{"formula": "Nb1 O6 Ru1 Sr2", "sg": "I4/m", "xc": "revPBE", "DOS near EF (about ±0.2 eV) [states/eV per atom]": 0.323, "spin polarisation of the electronic states near the Fermi level [%]": -83.61, "largest local spin magnetic moment μ_spin [μ_B]": 0.676}
{"formula": "cubic perovskite PbMoO3", "sg": "Pm-3m", "xc": "GGA-PBEsol", "DOS near EF (about ±0.2 eV) [states/eV per atom]": 0.419}
{"formula": "C2 Si1 Zr1", "sg": "P-6m2", "xc": "r²SCAN", "DOS near EF (about ±0.2 eV) [states/eV per atom]": 0.303, "mean Fermi velocity ⟨vF⟩ [10⁵ m/s]": 3.203}
{"formula": "Si5C", "sg": "I-4m2", "case": "+2% uniaxial strain along [001], other dimensions held", "xc": "r²SCAN", "DOS near EF (about ±0.2 eV) [states/eV per atom]": 0.033}
{"formula": "C4 Hf1 Zr3", "sg": "Pm-3m", "case": "+1% uniaxial strain along [111]", "xc": "GGA-PBEsol", "DOS near EF (about ±0.2 eV) [states/eV per atom]": 0.133, "ΔE vs. the undeformed cell [meV per atom]": 1.406, "tension-positive uniaxial stress [GPa]": 3.951}
{"formula": "Ag1 Cu1 In1 Sn1", "sg": "Pmn21", "case": "+3.6% shear strain between [100] and [010]", "xc": "WC", "DOS near EF (about ±0.2 eV) [states/eV per atom]": 0.361}
{"formula": "P1 W1", "sg": "P-6m2", "case": "+3% biaxial strain in the (0001) plane, other dimensions held", "xc": "WC", "DOS near EF (about ±0.2 eV) [states/eV per atom]": 0.453, "mean Fermi velocity ⟨vF⟩ [10⁵ m/s]": 5.961, "ΔE vs. the undeformed cell [meV per atom]": 38.30, "mean in-plane stress σ∥ (positive = tensile) [GPa]": 13.83}
{"formula": "CaPd2P2", "sg": "I4/mmm", "xc": "r²SCAN", "DOS near EF (about ±0.2 eV) [states/eV per atom]": 0.357}
{"formula": "Fe1 Pt1", "sg": "Pm-3m", "case": "on the lattice of CoFe", "experimental value": "unstrained Fe1 Pt1 (P4/mmm): ordered moment = 2.8 μB (for Fe)", "xc": "LDA", "DOS near EF (about ±0.2 eV) [states/eV per atom]": 1.357, "mean Fermi velocity ⟨vF⟩ [10⁵ m/s]": 3.765, "spin polarisation of the electronic states near the Fermi level [%]": -32.86, "largest local spin magnetic moment μ_spin [μ_B]": 1.664}
{"formula": "As4 Ga1 In4 P1", "sg": "I4mm", "case": "-4.5% uniaxial strain along [100]", "xc": "GGA-PBEsol", "DOS near EF (about ±0.2 eV) [states/eV per atom]": 0.499, "ΔE vs. the undeformed cell [meV per atom]": 8.364, "tension-positive uniaxial stress [GPa]": -2.909}
{"formula": "Mo1 Te4 W1", "case": "2D sheet", "xc": "GGA-PBE", "remark": "doubtful", "DOS near EF (about ±0.2 eV) [states/eV per atom]": 0.178}
{"formula": "Cr1 S2", "sg": "P-3m1", "xc": "LDA", "DOS near EF (about ±0.2 eV) [states/eV per atom]": 0.744, "mean Fermi velocity ⟨vF⟩ [10⁵ m/s]": 2.419, "spin polarisation of the electronic states near the Fermi level [%]": 82.97, "largest local spin magnetic moment μ_spin [μ_B]": 2.057}
{"formula": "Ag1 As1 Cl1 Ni1", "sg": "R3m", "case": "+1.5% biaxial strain in the (0001) plane, other dimensions held", "xc": "GGA-PBEsol", "DOS near EF (about ±0.2 eV) [states/eV per atom]": 0.691, "mean Fermi velocity ⟨vF⟩ [10⁵ m/s]": 2.702, "ΔE vs. the undeformed cell [meV per atom]": 3.032, "mean in-plane stress σ∥ (positive = tensile) [GPa]": 1.925}
{"formula": "Al4 Pd1 Zn1", "sg": "I422", "case": "-1.2% biaxial strain in the (100) plane", "xc": "LDA", "DOS near EF (about ±0.2 eV) [states/eV per atom]": 0.357}
{"formula": "Co3Ag3Ga2", "sg": "Pmmm", "xc": "RPBE", "DOS near EF (about ±0.2 eV) [states/eV per atom]": 0.761, "spin polarisation of the electronic states near the Fermi level [%]": -46.69, "largest local spin magnetic moment μ_spin [μ_B]": 1.652}
{"formula": "Ti2NbN3", "sg": "P-3m1", "case": "+2.4% biaxial strain in the (0001) plane", "xc": "GGA-PBEsol", "DOS near EF (about ±0.2 eV) [states/eV per atom]": 0.440, "ΔE vs. the undeformed cell [meV per atom]": 17.42, "mean in-plane stress σ∥ (positive = tensile) [GPa]": 11.68}
{"formula": "NiAs-type PtSn", "xc": "GGA-PBE", "DOS near EF (about ±0.2 eV) [states/eV per atom]": 0.364, "mean Fermi velocity ⟨vF⟩ [10⁵ m/s]": 9.719}
{"formula": "C2 Mo1 Ta1", "sg": "P-3m1", "xc": "LDA", "DOS near EF (about ±0.2 eV) [states/eV per atom]": 0.561, "mean Fermi velocity ⟨vF⟩ [10⁵ m/s]": 3.943}
{"formula": "Au1 Ni2 Sn1", "sg": "P4/mmm", "case": "+2.4% biaxial strain in the (001) plane", "xc": "r²SCAN", "DOS near EF (about ±0.2 eV) [states/eV per atom]": 0.480, "mean Fermi velocity ⟨vF⟩ [10⁵ m/s]": 4.447, "ΔE vs. the undeformed cell [meV per atom]": 4.760, "mean in-plane stress σ∥ (positive = tensile) [GPa]": 1.950}
{"formula": "HfTi3NbN5", "sg": "R3m", "xc": "GGA-PBE", "DOS near EF (about ±0.2 eV) [states/eV per atom]": 0.409}
{"formula": "Mo1 N2 Ti1", "sg": "P-6m2", "xc": "LDA", "DOS near EF (about ±0.2 eV) [states/eV per atom]": 0.576, "mean Fermi velocity ⟨vF⟩ [10⁵ m/s]": 2.712}
{"formula": "Ag5 Cd1 Sn2", "sg": "Pmm2", "xc": "r²SCAN", "DOS near EF (about ±0.2 eV) [states/eV per atom]": 0.234}
{"formula": "Ni3 Pd1 Si4", "sg": "Pm", "xc": "LDA", "DOS near EF (about ±0.2 eV) [states/eV per atom]": 0.279}
{"formula": "Fe1 Ni2 Pt1", "sg": "Pmmm", "case": "+1.6% biaxial strain in the (001) plane", "xc": "WC", "DOS near EF (about ±0.2 eV) [states/eV per atom]": 1.138, "mean Fermi velocity ⟨vF⟩ [10⁵ m/s]": 2.541, "spin polarisation of the electronic states near the Fermi level [%]": -58.04, "largest local spin magnetic moment μ_spin [μ_B]": 2.814}